DFT-r2SCAN predicts that ordered Ge0.75Si0.25 in P-6m2 (-2% uniaxial strain along [0001]) has an energy relative to the unstrained cell of 5.473 meV/atom and a uniaxial stress, positive in tension of -3.892 GPa.
MEAM (force field) gives TiNi in P-6m2 (at 7.5 GPa) a volume of 13 Å³/atom. Experiment gives TiNi (P21/m) at ambient pressure a volume of 13.69 Å³/atom (diffraction).
PET-OMAD-S (machine-learned potential) predicts that Mg2Pb in Fm-3m has a formation energy of -0.1 eV/atom. Measurements on Mg2Pb (Fm-3m) find a formation enthalpy of -52.72 kJ/mol.
DFT-PBE predicts that SrFe2As2 in I4/mmm (remark: doubtful) has a resistivity times mean free path, ρλ (along c) of 22.93 10⁻¹⁶ Ω m².
PET-OMAD-S (machine-learned potential) gives ordered LiCl0.8Br0.2 in Immm (at 2.5 GPa) a volume of 16 Å³/atom.
WC gives Fe in Im-3m (-0.8% biaxial strain in the (001) plane) a density of states within about 0.2 eV of the Fermi level of 0.923 states/eV per atom, a mean Fermi velocity of 4.429 10⁵ m/s, a spin polarisation near the Fermi level of 37.58 % and a largest spin moment on one atom of 2.027 μB. In the lab, unstrained Fe (Im-3m) shows an ordered moment of 2.18 μB (for Fe, net of 3d and 4s parts, neutron diffraction).
PET-OMat-S (machine-learned potential) predicts that ZrTaCo6Al4 in Pmm2 has a bulk modulus of 162 GPa.
LAK gives In3As2Sb in Cm (remark: doubtful: it includes the strain energy of another functional's geometry) a formation energy of -0.4 eV/atom.